Simulation summary

PBE run on Ti2ReRu in Fm-3m, #225, (110) surface plane, 4.4-Å-thick slab finished: D(E) averaged from about 0.2 eV below to about 0.2 eV above EF = 1.151 states/eV per atom
PBEsol run on TiSi in Cmmm, #65, (010) surface plane, 8.3-Å-thick slab finished: D(E) averaged from about 0.2 eV below to about 0.2 eV above EF = 0.851 states/eV per atom
LDA run on NaYAgIn, thin (110)-oriented layer, about 8 Å thick, with cadmium in place of the outermost indium finished: D(E) averaged from about 0.2 eV below to about 0.2 eV above EF = 0.804 states/eV per atom
PBE run on SrCuO2 in Cmcm, (001) surface, 6.0 Å film finished: D(E) averaged from about 0.2 eV below to about 0.2 eV above EF = 0.728 states/eV per atom
PBEsol run on IrCu5Al4 in C2/m finished: D(E) averaged from about 0.2 eV below to about 0.2 eV above EF = 0.358 states/eV per atom
revPBE run on LaAu3, thin (0001)-oriented layer, about 7 Å thick, with cadmium in place of the outermost lanthanum finished: D(E) averaged from about 0.2 eV below to about 0.2 eV above EF = 0.290 states/eV per atom
PBE run on rhombohedral Bi in R-3m, #166, (11-20) surface plane, 9.2-Å-thick slab (remark: doubtful) finished: D(E) averaged from about 0.2 eV below to about 0.2 eV above EF = 0.247 states/eV per atom
r2SCAN run on gupeiite (Fe3Si) finished: D(E) averaged from about 0.2 eV below to about 0.2 eV above EF = 0.699 states/eV per atom, Fermi velocity averaged over the Fermi surface = 4.188 10⁵ m/s, electron spin polarization in an energy window around EF = -40.26 %, maximum local spin moment = 2.641 μ_B; vs experiment: ordered moment 1.2 μB (for Fe)
PBEsol run on ZnSiP2 in R3m, #160 finished: D(E) averaged from about 0.2 eV below to about 0.2 eV above EF = 0.146 states/eV per atom
PBEsol run on Sr2N in R-3m, #166, (11-20) surface plane, 3.8-Å-thick slab (remark: doubtful) finished: D(E) averaged from about 0.2 eV below to about 0.2 eV above EF = 0.373 states/eV per atom
LDA run on h-TiAl2, (100) surface plane, 7.8-Å-thick slab finished: D(E) averaged from about 0.2 eV below to about 0.2 eV above EF = 0.757 states/eV per atom
LDA run on Ag2CuAl2 in Immm, #71, (010) surface plane, 7.8-Å-thick slab finished: D(E) averaged from about 0.2 eV below to about 0.2 eV above EF = 0.410 states/eV per atom
PBE run on NiCu, thin (001)-oriented layer, thickness ≈ 8 Å, indexed as {311} in the underlying cubic cell, Ag substituted for the outermost Cu finished: D(E) averaged from about 0.2 eV below to about 0.2 eV above EF = 1.011 states/eV per atom, electron spin polarization in an energy window around EF = -52.68 %, maximum local spin moment = 0.403 μ_B
PBEsol run on HfCoNiSi2 in I-4m2 finished: D(E) averaged from about 0.2 eV below to about 0.2 eV above EF = 0.692 states/eV per atom, electron spin polarization in an energy window around EF = 5.25 %, maximum local spin moment = 0.288 μ_B
rev-vdW-DF2 run on 3R-TaS2, two-dimensional crystal, layer count 4 finished: D(E) averaged from about 0.2 eV below to about 0.2 eV above EF = 0.780 states/eV per atom
PBEsol run on TiVO4 in Cmmm, #65, (010) surface plane, 9.9-Å-thick slab finished: D(E) averaged from about 0.2 eV below to about 0.2 eV above EF = 0.355 states/eV per atom, electron spin polarization in an energy window around EF = 99.84 %, maximum local spin moment = 1.342 μ_B
PBEsol run on OsSb2, thin (100)-oriented layer, about 9 Å thick, with bismuth in place of the outermost antimony finished: D(E) averaged from about 0.2 eV below to about 0.2 eV above EF = 0.721 states/eV per atom
PBE run on FeSb2 in Pnnm, #58, (001) surface plane, 6.2-Å-thick slab (remark: doubtful) finished: D(E) averaged from about 0.2 eV below to about 0.2 eV above EF = 0.902 states/eV per atom
LDA run on TiOCl in Pmmn finished: D(E) averaged from about 0.2 eV below to about 0.2 eV above EF = 0.527 states/eV per atom
PBE run on Mo2CoS4 in C2/m, #12, (001) surface plane, 16.1-Å-thick slab finished: D(E) averaged from about 0.2 eV below to about 0.2 eV above EF = 0.600 states/eV per atom
optB88-vdW run on AuGa in Pnma, #62, (001) surface plane, 6.5-Å-thick slab finished: D(E) averaged from about 0.2 eV below to about 0.2 eV above EF = 0.351 states/eV per atom
LDA run on TiSnS4 in P2/m, sheet, 2 layers (remark: doubtful) finished: D(E) averaged from about 0.2 eV below to about 0.2 eV above EF = 0.171 states/eV per atom
WC run on GaAlPSb in R3m finished: D(E) averaged from about 0.2 eV below to about 0.2 eV above EF = 0.041 states/eV per atom
optB86b-vdW run on IrPtSi2 in P21/m, (001) surface, 18.3 Å film finished: D(E) averaged from about 0.2 eV below to about 0.2 eV above EF = 0.240 states/eV per atom